{"formula": "monoclinic AlGa", "sg": "C2/m", "case": "2:2 superlattice", "xc": "r2SCAN meta-GGA", "theoretical density [g/cm^3]": 4.566, "mean nearest-neighbor separation [Å]": 2.704, "unit-cell edge length a [Å]": 8.339, "lattice parameter b [Å]": 2.805, "c lattice constant [Å]": 6.015, "∠(a, c) of the conventional cell [°]": 90.22}
{"formula": "cubic Pt₆SnPb", "sg": "Fm3̄m", "case": "1:1 superlattice", "xc": "r2SCAN meta-GGA", "theoretical density [g/cm^3]": 18.51, "mean nearest-neighbor separation [Å]": 2.874, "unit-cell edge length a [Å]": 8.128, "average bond length from Sn to its 12 closest atoms [Å]": 2.874, "average bond length from Pb to its 12 closest atoms [Å]": 2.874}
{"formula": "tetragonal MoBO₄", "sg": "I4̄", "xc": "r2SCAN meta-GGA", "theoretical density [g/cm^3]": 3.345, "mean nearest-neighbor separation [Å]": 1.530, "unit-cell edge length a [Å]": 4.681, "c lattice constant [Å]": 7.735, "average bond length from Mo to its 4 closest atoms [Å]": 1.831}
{"formula": "orthorhombic Pd₂AlCu", "sg": "Pmma", "case": "4:4 superlattice", "xc": "r2SCAN meta-GGA", "theoretical density [g/cm^3]": 9.216, "mean nearest-neighbor separation [Å]": 2.565, "unit-cell edge length a [Å]": 4.258, "lattice parameter b [Å]": 3.024, "c lattice constant [Å]": 16.98, "average bond length from Cu to its 8 closest atoms [Å]": 2.607}
{"formula": "RhBiS", "sg": "P213", "xc": "HSE06 hybrid DFT", "theoretical density [g/cm^3]": 9.892, "mean nearest-neighbor separation [Å]": 2.500, "unit-cell edge length a [Å]": 6.135, "average bond length from Bi to its 4 closest atoms [Å]": 2.650, "observed": "density 9.88 g/cm³ (pyrite-type derivative, 298 K, X-ray density), a = 6.138 Å (pyrite-type derivative, 298 K)"}
{"formula": "monoclinic LiCuAl₂Se₂S₂", "sg": "C2", "case": "1:1 superlattice", "xc": "HSE06 hybrid DFT", "theoretical density [g/cm^3]": 3.484, "mean nearest-neighbor separation [Å]": 2.326, "unit-cell edge length a [Å]": 7.823, "lattice parameter b [Å]": 10.65, "c lattice constant [Å]": 5.523, "∠(a, c) of the conventional cell [°]": 134.1}
{"formula": "monoclinic W₂IrPt", "sg": "P2/m", "case": "2:2 superlattice", "xc": "r2SCAN meta-GGA", "theoretical density [g/cm^3]": 20.74, "mean nearest-neighbor separation [Å]": 2.719, "unit-cell edge length a [Å]": 4.900, "lattice parameter b [Å]": 2.755, "c lattice constant [Å]": 8.954, "∠(a, c) of the conventional cell [°]": 90.03}
{"formula": "CdHgO2", "sg": "Pmma", "case": "1 + 1 superlattice", "xc": "r²SCAN+D3(BJ)", "theoretical density [g/cm^3]": 10.34, "mean nearest-neighbor separation [Å]": 2.293, "unit-cell edge length a [Å]": 6.720, "lattice parameter b [Å]": 4.911, "c lattice constant [Å]": 3.359, "average bond length from Hg to its 2 closest atoms [Å]": 2.218}
{"formula": "tetragonal WPtAl", "sg": "P4/nmm", "xc": "r2SCAN meta-GGA", "theoretical density [g/cm^3]": 14.76, "mean nearest-neighbor separation [Å]": 2.714, "unit-cell edge length a [Å]": 2.745, "c lattice constant [Å]": 12.13, "average bond length from Al to its 12 closest atoms [Å]": 2.775}
{"formula": "hexagonal TiN", "sg": "P6̄2m", "xc": "r2SCAN meta-GGA", "theoretical density [g/cm^3]": 4.886, "mean nearest-neighbor separation [Å]": 2.035, "unit-cell edge length a [Å]": 5.100, "c lattice constant [Å]": 2.801, "average bond length from N to its 5 closest atoms [Å]": 2.084, "observed": "TiN (Fm-3m): density 5.43 g/cm³ (theoretical (fully dense) value)"}
{"formula": "CdTiAlGa", "sg": "Pmmm", "case": "3 + 3 superlattice", "xc": "r2SCAN meta-GGA", "theoretical density [g/cm^3]": 6.384, "mean nearest-neighbor separation [Å]": 2.846, "unit-cell edge length a [Å]": 3.967, "lattice parameter b [Å]": 4.098, "c lattice constant [Å]": 12.34, "average bond length from Ga to its 12 closest atoms [Å]": 2.873}
{"formula": "orthorhombic Nb₂NiRu", "sg": "Pmma", "case": "4:4 superlattice", "xc": "r2SCAN meta-GGA", "theoretical density [g/cm^3]": 9.624, "mean nearest-neighbor separation [Å]": 2.665, "unit-cell edge length a [Å]": 4.043, "lattice parameter b [Å]": 3.616, "c lattice constant [Å]": 16.31, "average bond length from Ru to its 14 closest atoms [Å]": 2.933}
{"formula": "cubic TaCoNiAl", "sg": "F4̄3m", "case": "1:1 superlattice", "xc": "r2SCAN meta-GGA", "theoretical density [g/cm^3]": 10.46, "mean nearest-neighbor separation [Å]": 2.560, "unit-cell edge length a [Å]": 5.912, "average bond length from Co to its 8 closest atoms [Å]": 2.560, "average bond length from Ni to its 8 closest atoms [Å]": 2.560}
{"formula": "tetragonal La₄MgAgPb₂", "sg": "P4/mmm", "case": "3:3 superlattice", "xc": "r2SCAN meta-GGA", "theoretical density [g/cm^3]": 7.412, "mean nearest-neighbor separation [Å]": 3.416, "unit-cell edge length a [Å]": 5.578, "c lattice constant [Å]": 23.81, "average bond length from Ag to its 8 closest atoms [Å]": 3.399, "average bond length from Mg to its 8 closest atoms [Å]": 3.446}
{"formula": "tetragonal FeCo₂Ir₂ZnGa₂", "sg": "P4/mmm", "case": "2:2 superlattice", "xc": "GGA-PBEsol", "theoretical density [g/cm^3]": 12.77, "mean nearest-neighbor separation [Å]": 2.495, "unit-cell edge length a [Å]": 4.135, "c lattice constant [Å]": 11.61, "average bond length from Ir to its 8 closest atoms [Å]": 2.589, "average bond length from Co to its 8 closest atoms [Å]": 2.466}
{"formula": "tetragonal Y₆Ru₄ZnCd", "sg": "P4/mmm", "case": "1:1 superlattice", "xc": "r2SCAN meta-GGA", "theoretical density [g/cm^3]": 7.282, "mean nearest-neighbor separation [Å]": 2.966, "unit-cell edge length a [Å]": 3.432, "c lattice constant [Å]": 21.60}
{"formula": "CsRbCaMgSb2", "sg": "Pmm2", "case": "1 + 1 superlattice", "xc": "r2SCAN meta-GGA", "theoretical density [g/cm^3]": 3.735, "mean nearest-neighbor separation [Å]": 3.352, "unit-cell edge length a [Å]": 5.155, "lattice parameter b [Å]": 5.161, "c lattice constant [Å]": 8.795, "average bond length from Rb to its 9 closest atoms [Å]": 3.978}
{"formula": "tetragonal CuIrAl₄", "sg": "P4/mmm", "case": "1:1 superlattice", "xc": "r2SCAN meta-GGA", "theoretical density [g/cm^3]": 6.162, "mean nearest-neighbor separation [Å]": 2.514, "unit-cell edge length a [Å]": 4.120, "c lattice constant [Å]": 5.773, "average bond length from Ir to its 8 closest atoms [Å]": 2.518, "average bond length from Cu to its 8 closest atoms [Å]": 2.513}
{"formula": "TlCuO2", "sg": "P63/mmc", "xc": "r2SCAN meta-GGA", "theoretical density [g/cm^3]": 8.114, "mean nearest-neighbor separation [Å]": 1.935, "unit-cell edge length a [Å]": 3.477, "c lattice constant [Å]": 11.72, "average bond length from Tl to its 6 closest atoms [Å]": 2.297}
{"formula": "orthorhombic PdCd₂Cu₂Au₂", "sg": "Pmm2", "case": "1:1 superlattice", "xc": "r2SCAN meta-GGA", "theoretical density [g/cm^3]": 11.54, "mean nearest-neighbor separation [Å]": 2.681, "unit-cell edge length a [Å]": 3.695, "lattice parameter b [Å]": 4.054, "c lattice constant [Å]": 8.189}
{"formula": "monoclinic Li₃AgH₄S₄", "sg": "P2", "xc": "HSE06 hybrid DFT", "theoretical density [g/cm^3]": 2.196, "mean nearest-neighbor separation [Å]": 1.733, "unit-cell edge length a [Å]": 5.651, "lattice parameter b [Å]": 5.654, "c lattice constant [Å]": 6.180, "∠(a, c) of the conventional cell [°]": 91.76}
{"formula": "tetragonal Hf₂Ta₂WRu", "sg": "P4/mmm", "case": "1:1 superlattice", "xc": "r2SCAN meta-GGA", "theoretical density [g/cm^3]": 15.60, "mean nearest-neighbor separation [Å]": 2.786, "unit-cell edge length a [Å]": 3.250, "c lattice constant [Å]": 10.11, "average bond length from Ta to its 14 closest atoms [Å]": 3.047, "average bond length from Hf to its 14 closest atoms [Å]": 3.056}
{"formula": "Ti3Ge", "sg": "Cmcm", "xc": "r2SCAN meta-GGA", "theoretical density [g/cm^3]": 5.639, "mean nearest-neighbor separation [Å]": 2.720, "unit-cell edge length a [Å]": 5.461, "lattice parameter b [Å]": 10.24, "c lattice constant [Å]": 4.555, "average bond length from Ge to its 12 closest atoms [Å]": 2.820}
{"formula": "tetragonal La₂CoNiCu₂Si₄", "sg": "P4mm", "case": "1:1 superlattice", "xc": "r2SCAN meta-GGA", "theoretical density [g/cm^3]": 6.406, "mean nearest-neighbor separation [Å]": 2.524, "unit-cell edge length a [Å]": 4.118, "c lattice constant [Å]": 9.707, "average bond length from Ni to its 5 closest atoms [Å]": 2.372, "average bond length from Co to its 5 closest atoms [Å]": 2.339}
{"formula": "monoclinic Mo₂Fe₃Co₂Ni₃", "sg": "Pm", "case": "1:1 superlattice", "xc": "GGA-PBEsol", "theoretical density [g/cm^3]": 9.526, "mean nearest-neighbor separation [Å]": 2.481, "unit-cell edge length a [Å]": 5.655, "lattice parameter b [Å]": 3.559, "c lattice constant [Å]": 5.659, "∠(a, c) of the conventional cell [°]": 90.05}
{"formula": "monoclinic Ba₃PtPd₄Au₄", "sg": "C2/m", "case": "1:1 superlattice", "xc": "r2SCAN meta-GGA", "theoretical density [g/cm^3]": 11.69, "mean nearest-neighbor separation [Å]": 2.904, "unit-cell edge length a [Å]": 9.817, "lattice parameter b [Å]": 5.753, "c lattice constant [Å]": 9.705, "∠(a, c) of the conventional cell [°]": 109.2}
{"formula": "monoclinic Sn₂CdGeSeSTe₂", "sg": "Pm", "case": "2:2 superlattice", "xc": "r²SCAN+rVV10", "theoretical density [g/cm^3]": 6.005, "mean nearest-neighbor separation [Å]": 2.741, "unit-cell edge length a [Å]": 4.411, "lattice parameter b [Å]": 4.186, "c lattice constant [Å]": 23.69, "∠(a, c) of the conventional cell [°]": 94.37}
{"formula": "tetragonal HgInGaS₄", "sg": "I4̄", "case": "1:1 superlattice", "xc": "GGA-PBEsol", "theoretical density [g/cm^3]": 5.059, "mean nearest-neighbor separation [Å]": 2.349, "unit-cell edge length a [Å]": 5.689, "c lattice constant [Å]": 10.41, "average bond length from In to its 4 closest atoms [Å]": 2.474, "average bond length from Ga to its 4 closest atoms [Å]": 2.285}
{"formula": "L21 Co₂MnSi", "xc": "GGA-PBEsol", "theoretical density [g/cm^3]": 7.764, "mean nearest-neighbor separation [Å]": 2.407, "unit-cell edge length a [Å]": 5.560, "average bond length from Si to its 8 closest atoms [Å]": 2.407, "observed": "a = 5.66 Å (polycrystal, 295 K, X-ray diffraction)"}
{"formula": "trigonal Ba₃STe₂", "sg": "P3̄m1", "xc": "HSE06 hybrid DFT", "theoretical density [g/cm^3]": 4.873, "mean nearest-neighbor separation [Å]": 3.381, "unit-cell edge length a [Å]": 4.812, "c lattice constant [Å]": 11.88, "average bond length from Te to its 6 closest atoms [Å]": 3.481}
{"formula": "monoclinic HfTiWAl₂Ga", "sg": "Cm", "case": "1:1 superlattice", "xc": "r2SCAN meta-GGA", "theoretical density [g/cm^3]": 8.878, "mean nearest-neighbor separation [Å]": 2.730, "unit-cell edge length a [Å]": 8.924, "lattice parameter b [Å]": 5.191, "c lattice constant [Å]": 5.237, "∠(a, c) of the conventional cell [°]": 124.6}
{"formula": "cubic BaTaO₃", "sg": "Pm3̄m", "xc": "r2SCAN meta-GGA", "theoretical density [g/cm^3]": 8.853, "mean nearest-neighbor separation [Å]": 2.217, "unit-cell edge length a [Å]": 4.096, "average bond length from Ta to its 6 closest atoms [Å]": 2.048}